Calculated properties

compound  symmetry  theory  result  experimental value
tetragonal BaLi2SiSe4  I-42m, no. 121  r2SCAN+rVV10  mass per unit volume 4.14 g/cm³; energy relative to competing phases -32 meV/atom; energy of cohesion 4.06 eV atom⁻¹  density = 4.16 g/cm³ (tetragonal, calculated from X-ray cell)
orthorhombic VNaTeO6  Ima2, no. 46  hybrid DFT (HSE06)  theoretical minimum direct band gap 3.46 eV  -
orthorhombic FeWTaB2  Cmmm, no. 65  DFT (r2SCAN)  theoretical energy gap 0.00 eV  -
orthorhombic BaP2N4  Ama2, no. 40  DFT (r2SCAN)  net magnetic moment μ 0.00 μB/atom  -
cubic InRhNiMg  F-43m, no. 216  DFT (r2SCAN)  maximum atomic magnetic moment μ_max 0.21 μB; spontaneous magnetization 0.05 T; magnitude of the spin polarisation of the Fermi-level density of states 33 %; energy advantage of parallel spin alignment over the best alternative arrangement 1 meV per magnetic atom  -
BC2N  R3m  r2SCANh  E_form -0.52 eV atom⁻¹  -
double perovskite MoMgSr2O6  I4/m, no. 87  DD-r2SCANH with spin-orbit coupling  DD-r²SCANH Eg(min. direct) − Eg(fundamental) 0.02 eV  -
tetragonal KRuO3H  I41/amd, no. 141  DFT (r2SCAN)  E_form -1.07 eV atom⁻¹  -
tetragonal ZrLi2SiO5  P4/nmm, no. 129  hybrid DFT (HSE06)  theoretical minimum direct band gap 6.77 eV  -
tetragonal MoMnSr2O6  I4/m, no. 87  DFT (r2SCAN)  maximum atomic magnetic moment μ_max 4.01 μB; spontaneous magnetization 0.00 T; energy advantage of parallel spin alignment over the best alternative arrangement -37.6 meV per magnetic atom  MoMnSr2O6 (P21/c): ordered moment = 4.17 μB (for Mn, 1.8 K, neutron powder diffraction)
hexagonal CuPmSi  P63/mmc, no. 194  DFT (r2SCAN)  cell volume per atom 19.9 Å³ per atom  -
monoclinic Pb2Tl2Ca  C2/m, no. 12  r2SCAN+rVV10  mass per unit volume 9.88 g/cm³; energy of cohesion 2.88 eV atom⁻¹; DOS at EF 0.457 per eV per atom  -
tetragonal GaReMo2Ge5  I4mm, no. 107  DFT (r2SCAN)  mass per unit volume 10.09 g/cm³; energy relative to competing phases 48 meV/atom; energy of cohesion 4.63 eV atom⁻¹; DOS at EF 0.13 per eV per atom  -
La2NiSnTe  P63/mmc  DFT (r2SCAN)  E_form -1.19 eV atom⁻¹  -
PaRe  Cmcm  DFT (r2SCAN)  cell volume per atom 21.1 Å³ per atom  -
tetragonal GaVZr4Sb2  I4/mcm, no. 140  DFT-PBE  mass per unit volume 7.50 g/cm³; energy relative to competing phases 22 meV/atom; energy of cohesion 5.40 eV atom⁻¹; DOS at EF 0.50 per eV per atom  -